PBEsol+DMFT predicts that VSn3S7Se (P3m1) (-3% biaxial strain in the (0001) plane, other dimensions held) has a largest persistent d-electron local moment in the paramagnet of 1.097 μ_B, a maximum instantaneous local moment of a d shell of 1.972 μ_B and a mass enhancement m*/m of 1.987.
rSCAN gives LiIn₂Se₃I (Cm, #8) a CBM effective mass of 0.24 mₑ.
r²SCAN+D3(BJ) gives Se₂Br (C2/m, #12) a heat of formation of -0.14 eV per atom.
PET-OMAD-S (machine-learned potential) predicts that CsScTe₂ (Ama2, #40) has a G_Hill of 2.51 GPa, a Hill-averaged Young's modulus of 6.74 GPa, an isotropic Poisson ratio (VRH) of 0.341, a polycrystalline longitudinal sound velocity of 1.666 km s⁻¹, a shear sound speed (polycrystalline) of 0.819 km s⁻¹ and a Debye temperature from elastic constants of 75.34 K.
DFT (r2SCAN) predicts that Al₂SiO₅ (Pnnm, #58) has an atomic volume of 10.7 Å3/atom. When Al2SiO5 (Pnnm) is measured, the volume is 10.69 Å³/atom (diffraction).
M06-SX gives Sr₃Mg₂Bi₄ (C2/m, #12) a calculated energy band gap of 0.00 eV.
PBEsol+DMFT gives Ti₃In₅ (Pmmm, #47) a calculated energy band gap of 0.00 eV.
PET-MAD-S 1.6+D3(BJ) (machine-learned potential) gives C₆H₅N₃OS (P2₁, #4) (at 4 GPa) an atomic volume of 8.6 Å3/atom. In the lab, C6H5N3OS (P21) at ambient pressure shows a volume of 10.86 Å³/atom (diffraction).
DFT (PBEsol) gives W₃Se₄ (R-3, #148) a heat of formation of -0.35 eV per atom.
rVV10 predicts that C₁₄H₁₄N₄O₆ (P-1, #2) has an atomic volume of 8.8 Å3/atom. Measurements on it find a volume of 9.09 Å³/atom (100 K, diffraction).
r²SCAN+D3(BJ) predicts that Cu4HfZrSe6 (Pm) has a shortest Se–X distance (X in the first shell) of 2.441 Å and a first-shell Se bond distance (max.) of 2.789 Å.
HSEsol predicts that MgSc₂HfO₆ (P-6m2, #187) has a calculated energy band gap of 1.65 eV.
DFT (PBEsol) gives Sr₂ZnPAs (Cmc2₁, #36) an atomic volume of 25.5 Å3/atom.
PET-OMAD-S (machine-learned potential) predicts that Y3PSb2 (P-3m1) has a heat of formation of -1.35 eV per atom.
DFT (PBEsol) predicts that In4Al3As4P3 (R3m) has a heat of formation of -0.29 eV per atom.
PBEsol+DMFT gives Cr₂C (I4/mcm, #140) (on the lattice of Cr2B) a calculated energy band gap of 0.00 eV.